formula	symmetry	system	method	calculated electronic band gap [eV]	experiment
K5LiSe3	P-62m	at 2 GPa	r²SCANh	2.43	-
α-Mn$_2$O$_3$	Ia$\bar{3}$	-	DFT (PBEsol)	0.00	Mn2O3 (Ia-3): band gap = 1.4 eV (film, optical absorptance)
SnCuO$_2$	P4mm	+0.5% biaxial strain in the (001) plane	optB88-vdW	0.00	-
Nb3VO8	Cmmm	-	HSE06 hybrid DFT	0.00	-